First-principles data

Calculations on double perovskite Ba2CoWO6 with B3LYP yield a volume of 13.8 A^3/atom. In experiments on it, the volume is 13.33 Å³/atom (diffraction).